Simulation summary

When the indium aluminum selenide InAlSe<sub>3</sub> [P6<sub>1</sub>, No. 169] is calculated with r²SCAN+rVV10, the total magnetic moment per atom is 0.00 μ_B/atom.
We ran r²SCAN on Sr<sub>3</sub>Ir<sub>8</sub>Ge<sub>7</sub>Si [P4mm, No. 99] and found that its shear modulus G is 51 GPa and its Young's modulus of elasticity is 131 GPa.
We ran r²SCAN on the (10-12) surface of lanthanum copper tin sulfide La<sub>3</sub>CuSnS<sub>7</sub> [P6<sub>3</sub>, No. 173] and found that its specific surface energy is 0.65 J/m2.
We ran r²SCAN on a neutral O monovacancy in TiTeO<sub>5</sub> [P2<sub>1</sub>/c, No. 14] (O-rich conditions) and found that its formation energy E<sub>f</sub> is 1.07 eV.
We ran r²SCAN on Hf7RuO16 [P1] and found that its shear modulus G is 100 GPa and its Young's modulus of elasticity is 249 GPa.
We ran r²SCAN+rVV10 on Nb2O2F3 [C2/c] and found that its atomic volume is 12.7 Å^3/atom. When it is measured, the volume is 12.79 Å³/atom (296 K, diffraction).
When the calcium zinc antimonide Ca<sub>2</sub>ZnSb<sub>2</sub> [I-42d, No. 122] is calculated with r²SCAN+rVV10, the theoretical density is 4.66 g cm⁻³, the decomposition energy (negative if stable) is -13 meV/atom and the cohesive energy per atom is 3.30 eV/atom.
We ran r²SCAN+U+rVV10 on the lutetium copper oxide LuCu<sub>3</sub>O<sub>6</sub> [C2/m, No. 12] and found that its compression modulus is 139 GPa.